| compound | symmetry | expt. | theory | average volume per atom [Å3/atom] |
|---|---|---|---|---|
| SrN2H6I2 | No. 12 | - | r2SCAN+rVV10 | 19.6 |
| LiKIBr | No. 156 | - | r2SCAN+rVV10 | 34.9 |
| Co2Ni3 | R-3m | - | DFT (r2SCAN) | 10.6 |
| Cs3(BH4)(B12H12) | P23 | - | DFT (r2SCAN) | 14.8 |
| InAuCu2 | No. 59 | - | DFT (r2SCAN) | 15.3 |
| AuAgBa3 | No. 2 | - | DFT (r2SCAN) | 41.7 |
| Ru2I3Br3 | Pm | - | r2SCAN+rVV10 | 29.8 |
| CuPdRh2O6 | Cmmm | - | DFT (r2SCAN) | 10.9 |
| RhCu2Sn4 | R-3m | - | DFT (r2SCAN) | 20.1 |
| SrSbS3 | No. 62 | - | DFT (r2SCAN) | 23.3 |
| In2MnZnBr6 | No. 1 | - | r2SCAN+U+rVV10 | 33.0 |
| La4Rh12B3As | Im-3m | - | DFT (r2SCAN) | 16.4 |
| CsRb2TiCl6 | Pmmn | - | r2SCAN+U+rVV10 | 35.5 |
| GaAuTi | No. 216 | - | DFT (r2SCAN) | 18.4 |
| Au6AgMn | No. 38 | - | DFT (r2SCAN) | 17.3 |
| Cs(NH3)OH | P21/c | - | r2SCAN+rVV10 | 11.2 |
| LaRu2PdGa4 | R-3m | - | DFT (r2SCAN) | 17.5 |
| Ag2BaSiTe3Se | No. 8 | - | r2SCAN+rVV10 | 30.0 |
| Na2PaMoO6 | C2/m | - | DFT (r2SCAN) | 13.1 |
| AuNd2P3 | No. 62 | AuNd2P3 (P21/c): volume 21.30 Å³/atom (diffraction) | DFT (r2SCAN) | 22.0 |
| TaTi2Mg | No. 123 | - | DFT (r2SCAN) | 18.7 |
| Ag4Ir6O19 | Imm2 | - | DFT (r2SCAN) | 13.9 |
| ScZr4TiSi4 | P4/m | - | DFT (r2SCAN) | 18.3 |
| MnAs4S7 | No. 12 | - | r2SCAN+rVV10 | 20.8 |
| Al2Co | No. 123 | - | DFT (r2SCAN) | 14.6 |
| Cu3Pt4 | No. 146 | - | DFT (r2SCAN) | 13.8 |
| TiZr3Te4 | No. 31 | - | DFT (r2SCAN) | 24.2 |
| Mn2IrBr8 | C2/m | - | r2SCAN+U+rVV10 | 27.4 |
| NbTiSe4 | No. 12 | - | r2SCAN+rVV10 | 22.0 |
| Sn7Ni2Y3 | No. 65 | - | DFT (r2SCAN) | 23.1 |
| TlRe6Se8Cl3 | P-1 | - | DFT (r2SCAN) | 24.1 |
| IrK2Te3O12 | No. 12 | - | DFT (r2SCAN) | 14.3 |